DFT results

DFT-r2SCAN gives Y(CN2)F (P2_1/m) a shear modulus G of 47.5 GPa, a modulus of elasticity in tension of 122 GPa, a Poisson's ratio σ of 0.28, a density of 4.04 g/cm³, an inverse volume compressibility of 74.4 GPa and a universal anisotropy index A^U of 1.8. DFT-r2SCAN predicts that AgAlSe2 (P3m1) has a shear modulus G of 24.9 GPa, a modulus of elasticity in tension of 66.7 GPa, a Poisson's ratio σ of 0.34, a density of 5.68 g/cm³, an inverse volume compressibility of 69.0 GPa and a universal anisotropy index A^U of 1.4. In experiments on AgAlSe2 (chalcopyrite, I-42d), the density is 5.07 g/cm³ (X-ray). DFT-r2SCAN gives Ti4Al2CN (P-3m1) a shear modulus G of 122 GPa, a modulus of elasticity in tension of 291 GPa, a Poisson's ratio σ of 0.19, a density of 4.19 g/cm³, an inverse volume compressibility of 155 GPa and a universal anisotropy index A^U of 0.07. In the lab, Ti2AlC0.5N0.5 (alloy, 211 MAX phase, P63/mmc) shows a density of 4.2 g/cm³. In the lab, Ti2AlC0.5N0.5 (alloy, MAX phase, hexagonal, P63/mmc) shows a shear modulus of 123 GPa, a Young's modulus of 290 GPa and a Poisson's ratio of 0.18. In the lab, Ti2AlC0.5N0.5 (alloy, P63/mmc) shows a bulk modulus of 152 GPa (300 K, resonant ultrasound spectroscopy). DFT-r2SCAN gives BiPtF7 (P2_1/c) a shear modulus G of 24.4 GPa, a modulus of elasticity in tension of 62.6 GPa, a Poisson's ratio σ of 0.28, a density of 6.69 g/cm³, an inverse volume compressibility of 45.5 GPa and a universal anisotropy index A^U of 2.9. DFT-r2SCAN gives Mg6Ni2In (Immm) a shear modulus G of 25.4 GPa, a modulus of elasticity in tension of 65.1 GPa, a Poisson's ratio σ of 0.28, a density of 3.67 g/cm³, an inverse volume compressibility of 49.5 GPa and a universal anisotropy index A^U of 1.2. DFT-r2SCAN predicts that Pd5CdSe (P4/mmm) has a shear modulus G of 46.3 GPa, a modulus of elasticity in tension of 126 GPa, a Poisson's ratio σ of 0.36, a density of 10.5 g/cm³, an inverse volume compressibility of 145 GPa and a universal anisotropy index A^U of 0.31. DFT-r2SCAN predicts that Y5Zn4Ga (P4/mmm) has a shear modulus G of 40.8 GPa, a modulus of elasticity in tension of 102 GPa, a Poisson's ratio σ of 0.25, a density of 5.68 g/cm³, an inverse volume compressibility of 66.7 GPa and a universal anisotropy index A^U of 0.50. DFT-r2SCAN predicts that Cu2SiSe4 (I-42m) has a shear modulus G of 12.9 GPa, a modulus of elasticity in tension of 34.9 GPa, a Poisson's ratio σ of 0.36, a density of 5.06 g/cm³, an inverse volume compressibility of 38.0 GPa and a universal anisotropy index A^U of 1.9.